Calculated properties

## Cs₂Rb₂AuBr₃ in Cmmm
PET-MAD-S 1.6+D3(BJ) (machine-learned potential) results
enthalpy of formation: -1.67 eV atom⁻¹

## Ba₂CaRuO₆ in I4/m
DFT-PBEsol results
remark: not the ground state
enthalpy of formation: -2.29 eV atom⁻¹

## cubic Sr2Si in Fm-3m
PET-OMAD-S (machine-learned potential) results
enthalpy of formation: -0.37 eV atom⁻¹
expt.: Sr2Si (Pnma): formation enthalpy -119.1 kJ/mol (powder, 298 K, Knudsen effusion mass spectrometry and weight loss)

## Mg₂BeO₃ in Cc
DFT-r2SCAN results
enthalpy of formation: -2.80 eV atom⁻¹

## WGeSi in C2/m
DFT-r2SCAN results
enthalpy of formation: -0.06 eV atom⁻¹

## WSi2C3 in P3m1
TM results
enthalpy of formation: 0.09 eV atom⁻¹

## Cu₂In₄SbPTe₄ in C222
DFT (LDA) results
enthalpy of formation: -0.20 eV atom⁻¹

## SrRh2SiAs in I4mm
SG4 results
enthalpy of formation: -0.89 eV atom⁻¹

## rock-salt SrO in Fm-3m
RPA@r2SCAN results
enthalpy of formation: -3.03 eV atom⁻¹
expt.: formation enthalpy -592 kJ/mol (298 K, Kubaschewski thermochemical tables)

## NiCu3 in Pmmm
DFT-r2SCAN results
enthalpy of formation: 0.03 eV atom⁻¹

## Zn₂Ga₂Sn₂BiSb₅ in C2
PET-OMat-S (machine-learned potential) results
enthalpy of formation: -0.03 eV atom⁻¹

## Li₂CdSnTe₄ in I4̄2m
MACE-MPA-0 (machine-learned potential) results
enthalpy of formation: -0.58 eV atom⁻¹

## VFeF6 in R-3
DFT-HSE06 results
enthalpy of formation: -3.04 eV atom⁻¹

## Ba₂MgIn₃ in Cm
DFT-HSE06 results
enthalpy of formation: -0.49 eV atom⁻¹

## ordered Cs₀.₇₅K₀.₂₅H in Cmmm
DFT-PBEsol results
enthalpy of formation: -0.19 eV atom⁻¹

## hexagonal antiperovskite Ba₃NSb
rev-vdW-DF2 results
enthalpy of formation: -0.96 eV atom⁻¹